Simulation summary

| Formula | Symmetry | Functional | Remark | Result | experiment |
|---|---|---|---|---|---|
| Ba₅PdTl₂ | Fmmm | r2SCAN | - | volume 42.1 Å³/atom | - |
| Ba₂CaWO₆ | I4/m | HSE06 | - | theoretical band gap 4.35 eV | band gap = 3.6 eV (powder, diffuse reflectance) |
| LiSrNbO₄ | I4̄ | r2SCAN | - | formation energy -2.91 eV/atom | - |
| BiF₅ | C2/c | r²SCAN+D4 | - | volume 14.7 Å³/atom | BiF5 (I4/m): volume = 15.26 Å³/atom (diffraction) |
| LiFeRh₂ | Fm3̄m | PBE | - | density 8.71 g/cm³; energy above competing phases -8 meV/atom; cohesive energy 4.63 eV/atom; states at Fermi level 0.66 per eV per atom | - |
| CsNiWBr₆ | F4̄3m | r²SCAN+rVV10 | - | density 5.14 g/cm³; energy above competing phases 292 meV/atom; cohesive energy 3.24 eV/atom | - |
| K₂CuAlSb₂ | Ibam | r2SCAN | - | density 4.05 g/cm³; energy above competing phases 77 meV/atom; cohesive energy 2.78 eV/atom | - |
| NaLuO₂ | R3̄m | r2SCAN | - | volume 13.1 Å³/atom | - |
| Mn₁₁O₁₆ | P2 | r²SCAN+U | - | formation energy -1.96 eV/atom | - |
| LiAlB₄ | P6/mmm | PBE | - | volume 8.7 Å³/atom | - |
| YVB₄ | Cmmm | the RPA on formation and cohesion (on PBEsol's orbitals) | - | formation energy by the RPA -0.76 eV per atom; cohesive energy by the RPA 5.93 eV per atom | - |
| Cs2Li2TiS4 | C222 | r²SCANh | - | theoretical band gap 3.42 eV | - |
| MnAuZn | Pnma | r2SCAN | - | magnetic moment 1.40 μB/atom | - |
| Rh₃Be₄ | C2/m | r2SCAN | - | density 7.97 g/cm³; energy above competing phases 10 meV/atom; cohesive energy 5.14 eV/atom; states at Fermi level 0.23 per eV per atom | - |
| MnFe₃Al₂ | C2/m | r2SCAN | - | volume 12.7 Å³/atom | - |
| Pr₂O₃ | R3̄c | HSE06 | 4f levels left out | theoretical least direct gap 5.55 eV | - |
| TlGa₂ClF₆ | Cm | r2SCAN | - | energy above competing phases 24 meV/atom | - |
| Y₄Pt₇Al₆ | Im3̄m | PBE | - | density 10.10 g/cm³; cohesive energy 5.60 eV/atom; states at Fermi level 0.47 per eV per atom | - |
| BaInSn | P3m1 | the RPA on formation and cohesion (on PBEsol's orbitals) | - | cohesive energy by the RPA 3.00 eV per atom | - |
| Li6BN3 | R-3c | PBE | - | density 1.92 g/cm³; energy above competing phases 62 meV/atom; cohesive energy 3.77 eV/atom | - |
| perovskite CaMnO₃ | Pnma | r²SCAN+U | - | theoretical least direct gap 1.61 eV | band gap = 1.55 eV (onset of optical conductivity) |
| BiInSe₃ | Pnma | r²SCAN+rVV10 | - | density 6.81 g/cm³; energy above competing phases -3 meV/atom; cohesive energy 3.22 eV/atom | - |
| Cs₃LaV₂O₈ | P3̄m1 | r²SCAN+rVV10 | - | bulk modulus 46 GPa | - |
| BaSn₅ | P6/mmm | r2SCAN | - | density 6.65 g/cm³; energy above competing phases 69 meV/atom; cohesive energy 3.34 eV/atom; states at Fermi level 0.48 per eV per atom | - |